r2SCAN-L run on Ag2NiSiTe4 (I-42m) finished: density of electronic states g(E) within roughly 0.2 eV on either side of the Fermi level = 0.675 states/eV per atom
HSE06 run on Ca5Au4Mg (P4/mmm) finished: density of electronic states g(E) within roughly 0.2 eV on either side of the Fermi level = 0.465 states/eV per atom
r2SCAN run on UAsS (P4/nmm) finished: density of electronic states g(E) within roughly 0.2 eV on either side of the Fermi level = 0.615 states/eV per atom, spin polarization near EF = 72.80 %, largest local magnetic moment (spin contribution) = 2.550 μ_B [experiment: ordered moment 1.24 μB (for U, 4 K, neutron powder diffraction)]
r2SCAN run on MnMgGe (I4mm) finished: density of electronic states g(E) within roughly 0.2 eV on either side of the Fermi level = 0.567 states/eV per atom, mean Fermi velocity ⟨vF⟩ = 5.402 10⁵ m/s, spin polarization near EF = -53.75 %, largest local magnetic moment (spin contribution) = 3.361 μ_B [experiment: MnMgGe (P4/nmm): ordered moment 3.3 μB (powder, for Mn, 2 K, neutron diffraction)]
PBEsol run on Sc2Ga3 (Immm), biaxial ε∥ = +1.5%, (100) plane finished: density of electronic states g(E) within roughly 0.2 eV on either side of the Fermi level = 0.727 states/eV per atom
LDA run on BaCaSnBiO6 (F-43m), in the BaSrSnBiO6 lattice finished: density of electronic states g(E) within roughly 0.2 eV on either side of the Fermi level = 0.108 states/eV per atom
PBEsol run on KCr2F7 (Cmmm), in the KTi2F7 lattice finished: density of electronic states g(E) within roughly 0.2 eV on either side of the Fermi level = 0.229 states/eV per atom, spin polarization near EF = 100 %, largest local magnetic moment (spin contribution) = 2.566 μ_B
optPBE-vdW run on MgFe4Ga3 (R-3m), at 8 gigapascals finished: density of electronic states g(E) within roughly 0.2 eV on either side of the Fermi level = 1.116 states/eV per atom, spin polarization near EF = -63.80 %, largest local magnetic moment (spin contribution) = 1.425 μ_B
r2SCAN run on Nb5W4Co (P4/mmm) (remark: not the ground state; doubtful) finished: density of electronic states g(E) within roughly 0.2 eV on either side of the Fermi level = 0.716 states/eV per atom
PBEsol run on Cu4In2Sn (R-3m), at 12 gigapascals finished: density of electronic states g(E) within roughly 0.2 eV on either side of the Fermi level = 0.326 states/eV per atom
PBEsol run on Ta8Si (I4/mmm) finished: density of electronic states g(E) within roughly 0.2 eV on either side of the Fermi level = 0.890 states/eV per atom
r2SCAN+rVV10 run on SrCaMg2Ag4 (Pmm2), (010)-plane biaxial strain: +2.4%, cell clamped out of plane finished: density of electronic states g(E) within roughly 0.2 eV on either side of the Fermi level = 0.450 states/eV per atom